Crystal & Symmetry & Case & Method & Remark & Energy of formation [eV/atom] & experiment \\
\hline
GeBi2Sb2Te7 & P3m1 & - & r²SCAN+rVV10 & doubtful: it includes the strain energy of another functional's geometry & -0.17 & - \\
Si2CSn & Cm & - & LAK & doubtful: it includes the strain energy of another functional's geometry & 0.45 & - \\
Ag2GeS3 & Cmc21 & - & rSCAN & doubtful: it includes the strain energy of another functional's geometry & -0.31 & formation enthalpy = -198 kJ/mol (298 K, EMF) \\
WSi3C4 & P-43m & - & DFT (PBEsol) & - & 0.25 & - \\
GaNbS2Se2 & Pm & sheet, 1 layer & r²SCAN+D3(BJ) & - & -0.70 & - \\
Al5CuNi4 & C2/m & - & DFT (PBEsol) & - & -0.54 & - \\
HfZrSiGeO8 & I-4 & - & DFT (PBEsol) & doubtful: it includes the strain energy of another functional's geometry & -2.96 & - \\
HfSSe & Cm & sheet, 1 layer & rev-vdW-DF2 & - & -1.46 & - \\
Bi3SbS2Te4 & Cm & - & PBE+D4 & doubtful: it includes the strain energy of another functional's geometry & -0.27 & - \\
SnPtS4 & C2/m & ultrathin sheet, 1 layer & MACE-MPA-0 (machine-learned potential) & doubtful: it includes the strain energy of another functional's geometry & -0.36 & - \\
nickel trialuminide & R-3m & - & SevenNet-0 (machine-learned potential) & - & -0.26 & NiAl3 (orthorhombic, Pnma): formation enthalpy = -0.39 eV/atom (298 K) \\
3C-silicon carbide & - & - & SCAN & doubtful: it includes the strain energy of another functional's geometry & -0.34 & formation enthalpy = -62.7 kJ/mol (3C, 298 K) \\
HgZnSeTe & P3m1 & - & DFT-LDA & - & -0.22 & - \\
LuSc3Ga2Al2O12 & R3 & - & DFT (PBE) & - & -2.90 & - \\
Cs4Sn3PbI12 & I4/m & - & DFT (PBE) & - & -1.09 & - \\
NbWS2Se2 & Cm & - & MS2 & doubtful: it includes the strain energy of another functional's geometry & -0.84 & - \\
HfTiSi6O16 & C2 & - & MACE-MPA-0 (machine-learned potential) & - & -3.04 & - \\
Ta2W2Mo2As5P & Cm & - & r2SCAN meta-GGA & doubtful: it includes the strain energy of another functional's geometry & -0.32 & - \\
Ir2PdNiGe4 & Pm & - & DFT (PBEsol) & - & -0.40 & - \\
RuNi & C2/m & - & DFT (PBE) & doubtful: it includes the strain energy of another functional's geometry & 0.15 & - \\
ordered Ga0.5In0.5Sb & P3m1 & - & SevenNet-0+D3(BJ) (machine-learned potential) & - & -0.05 & - \\
tetragonal silver indium diselenide & - & - & PW91 & - & -0.43 & formation enthalpy = -0.6265 eV/atom \\
CuAg3In4S8 & Pm & - & DFT (PBEsol) & - & -0.40 & - \\
KNa5Sb2 & P3m1 & - & r2SCAN meta-GGA & - & -0.56 & - \\
dimolybdenum nitride & R-3m & - & PET-MAD-S 1.6 (machine-learned potential) & - & -0.39 & Mo2N (phase not stated): formation enthalpy = -19.5 kcal/mol (298.15 K, combustion calorimetry) \\
Cu3TaTe4 & P-43m & - & r2SCAN meta-GGA & doubtful: it includes the strain energy of another functional's geometry & -0.34 & - \\
CoAl2 & P-3m1 & - & MACE-MPA-0 (machine-learned potential) & - & -0.22 & - \\
Ru6Ga5Al & Pmmm & - & PET-OMat-S (machine-learned potential) & - & -0.32 & - \\
NaNCO & R3m & - & SevenNet-0 (machine-learned potential) & - & -1.02 & formation enthalpy = -405 kJ/mol (298.15 K, critically evaluated thermochemical data) \\
InSbSeTe2 & R3m & - & LAK & doubtful: it includes the strain energy of another functional's geometry & -0.25 & - \\
MnP-type PdSi & Pnma & - & rev-vdW-DF2 & doubtful: it includes the strain energy of another functional's geometry & -0.47 & formation enthalpy = -57.8 kJ/mol \\
HfTiGe2Si2 & F222 & - & DFT (PBE) & doubtful: it includes the strain energy of another functional's geometry & -0.44 & - \\